{"formula": "cubic BiIrSe", "sg": "#198", "xc": "Boltzmann equation in r²SCAN+rVV10", "share of the lattice thermal conductivity that is tunnelling between modes at 300 K by the Boltzmann equation in r2SCAN [%]": 0.51, "ratio of the best direction's lattice thermal conductivity to the worst's at 300 K by the Boltzmann equation in r2SCAN": 1.00, "lattice thermal conductivity in its worst direction at 300 K by the Boltzmann equation in r2SCAN [W/(m K)]": 13.93, "mean width of the phonons, as a share of their frequency, at 300 K by the Boltzmann equation in r2SCAN [%]": 0.29, "mean lattice thermal conductivity in r2SCAN with dispersion forces at 300 K [W/(m K)]": 13.9}
{"formula": "ZnBeSi2N4", "sg": "I-4", "xc": "Boltzmann equation in r²SCAN", "share of the lattice thermal conductivity that is tunnelling between modes at 300 K by the Boltzmann equation in r2SCAN [%]": 0.23, "ratio of the best direction's lattice thermal conductivity to the worst's at 300 K by the Boltzmann equation in r2SCAN": 1.25, "lattice thermal conductivity in its worst direction at 300 K by the Boltzmann equation in r2SCAN [W/(m K)]": 48.90, "mean width of the phonons, as a share of their frequency, at 300 K by the Boltzmann equation in r2SCAN [%]": 0.35, "mean lattice thermal conductivity in r2SCAN at 300 K [W/(m K)]": 53.0}
{"formula": "rhombohedral La3ScO6", "sg": "#148", "xc": "Boltzmann equation in r²SCAN", "share of the lattice thermal conductivity that is tunnelling between modes at 300 K by the Boltzmann equation in r2SCAN [%]": 7.84, "ratio of the best direction's lattice thermal conductivity to the worst's at 300 K by the Boltzmann equation in r2SCAN": 1.14, "lattice thermal conductivity in r2SCAN at 300 K in the worst direction [W/(m K)]": 4.90, "mean width of the phonons, as a share of their frequency, at 300 K by the Boltzmann equation in r2SCAN [%]": 2.72, "mean lattice thermal conductivity at 300 K by the Boltzmann equation in r2SCAN [W/(m K)]": 5.35}
{"formula": "tetragonal SrZnPF", "sg": "#129", "xc": "Boltzmann equation in r²SCAN", "share of the lattice thermal conductivity that is tunnelling between modes at 300 K by the Boltzmann equation in r2SCAN [%]": 3.48, "ratio of the best direction's lattice thermal conductivity to the worst's at 300 K by the Boltzmann equation in r2SCAN": 1.51, "lattice thermal conductivity in its worst direction at 300 K by the Boltzmann equation in r2SCAN [W/(m K)]": 4.46, "mean width of the phonons, as a share of their frequency, at 300 K by the Boltzmann equation in r2SCAN [%]": 2.10, "mean lattice thermal conductivity in r2SCAN at 300 K [W/(m K)]": 6}
{"formula": "tetragonal Na2Zn2O3", "sg": "#96", "xc": "Boltzmann equation in r²SCAN", "share of the lattice thermal conductivity that is tunnelling between modes at 300 K by the Boltzmann equation in r2SCAN [%]": 16.88, "ratio of the best direction's lattice thermal conductivity to the worst's at 300 K by the Boltzmann equation in r2SCAN": 1.04, "lattice thermal conductivity in its worst direction at 300 K by the Boltzmann equation in r2SCAN [W/(m K)]": 3.56, "mean width of the phonons, as a share of their frequency, in r2SCAN at 300 K [%]": 3.4, "mean lattice thermal conductivity in r2SCAN at 300 K [W/(m K)]": 3.66}
{"formula": "rhombohedral Sc3InS6", "sg": "#146", "xc": "Boltzmann equation in r²SCAN", "share of the lattice thermal conductivity that is tunnelling between modes at 300 K by the Boltzmann equation in r2SCAN [%]": 10.04, "ratio of the best direction's lattice thermal conductivity to the worst's at 300 K by the Boltzmann equation in r2SCAN": 1.14, "lattice thermal conductivity in r2SCAN at 300 K in the worst direction [W/(m K)]": 2.75, "mean width of the phonons, as a share of their frequency, at 300 K by the Boltzmann equation in r2SCAN [%]": 2.32, "mean lattice thermal conductivity at 300 K by the Boltzmann equation in r2SCAN [W/(m K)]": 2.88}
{"formula": "sulvanite Cu3NbS4", "sg": "P-43m", "observed": "thermal conductivity = 2.71 W/(m K) (polycrystal, 323 K, laser flash)", "xc": "Boltzmann equation in r²SCAN", "share of the lattice thermal conductivity that is tunnelling between modes at 300 K by the Boltzmann equation in r2SCAN [%]": 2.73, "ratio of the best direction's lattice thermal conductivity to the worst's at 300 K by the Boltzmann equation in r2SCAN": 1.00, "lattice thermal conductivity in its worst direction at 300 K by the Boltzmann equation in r2SCAN [W/(m K)]": 4.24, "mean width of the phonons, as a share of their frequency, at 300 K by the Boltzmann equation in r2SCAN [%]": 2.39, "mean lattice thermal conductivity in r2SCAN at 300 K [W/(m K)]": 4.24}
{"formula": "Ba3SbBO3", "sg": "P63/mmc", "xc": "Boltzmann equation in r²SCAN+rVV10", "share of the lattice thermal conductivity that is tunnelling between modes at 300 K by the Boltzmann equation in r2SCAN [%]": 6.09, "ratio of the best direction's lattice thermal conductivity to the worst's at 300 K by the Boltzmann equation in r2SCAN": 1.15, "lattice thermal conductivity in its worst direction at 300 K by the Boltzmann equation in r2SCAN [W/(m K)]": 1.89, "mean width of the phonons, as a share of their frequency, at 300 K by the Boltzmann equation in r2SCAN [%]": 2.95, "mean lattice thermal conductivity at 300 K by the Boltzmann equation in r2SCAN [W/(m K)]": 2.07}
{"formula": "cobalt chromite spinel", "xc": "Boltzmann equation in r²SCAN", "share of the lattice thermal conductivity that is tunnelling between modes at 300 K by the Boltzmann equation in r2SCAN [%]": 1.00, "mean width of the phonons, as a share of their frequency, in r2SCAN at 300 K [%]": 0.5}
{"formula": "monoclinic Y4TeS5", "sg": "#12", "xc": "Boltzmann equation in r²SCAN", "share of the lattice thermal conductivity that is tunnelling between modes at 300 K by the Boltzmann equation in r2SCAN [%]": 3.00, "ratio of the best direction's lattice thermal conductivity to the worst's at 300 K by the Boltzmann equation in r2SCAN": 3.46, "lattice thermal conductivity in its worst direction at 300 K by the Boltzmann equation in r2SCAN [W/(m K)]": 1.77, "mean width of the phonons, as a share of their frequency, at 300 K by the Boltzmann equation in r2SCAN [%]": 1.40, "mean lattice thermal conductivity in r2SCAN at 300 K [W/(m K)]": 3.8}
{"formula": "orthorhombic Y2TeSe2", "sg": "#71", "xc": "Boltzmann equation in r²SCAN", "share of the lattice thermal conductivity that is tunnelling between modes at 300 K by the Boltzmann equation in r2SCAN [%]": 1.89, "ratio of the best direction's lattice thermal conductivity to the worst's at 300 K by the Boltzmann equation in r2SCAN": 1.84, "lattice thermal conductivity in its worst direction at 300 K by the Boltzmann equation in r2SCAN [W/(m K)]": 3.38, "mean width of the phonons, as a share of their frequency, at 300 K by the Boltzmann equation in r2SCAN [%]": 2.37, "mean lattice thermal conductivity at 300 K by the Boltzmann equation in r2SCAN [W/(m K)]": 5.15}
{"formula": "chalcopyrite BeSnAs2", "xc": "Boltzmann equation in r²SCAN+rVV10", "share of the lattice thermal conductivity that is tunnelling between modes at 300 K by the Boltzmann equation in r2SCAN [%]": 0.46, "ratio of the best direction's lattice thermal conductivity to the worst's at 300 K by the Boltzmann equation in r2SCAN": 1.14, "lattice thermal conductivity in its worst direction at 300 K by the Boltzmann equation in r2SCAN [W/(m K)]": 22.99, "mean width of the phonons, as a share of their frequency, at 300 K by the Boltzmann equation in r2SCAN [%]": 0.28, "mean lattice thermal conductivity at 300 K by the Boltzmann equation in r2SCAN [W/(m K)]": 25.18, "mean lattice thermal conductivity in r2SCAN with dispersion forces at 300 K in grains of 20 nm [W/(m K)]": 3.84}